How well do first-principles methods describe La3AsS5Br2 (Cc)?

### Band gap
| source | value | notes |
|---|---|---|
| hybrid DFT (HSE06) | 3.10 eV | calculated |
| r2SCAN+rVV10 | 2.46 eV | calculated |
| measured | 2.83 eV | monoclinic, Pr3AsS5Cl2 type, powder, 300 K, UV-Vis diffuse reflectance |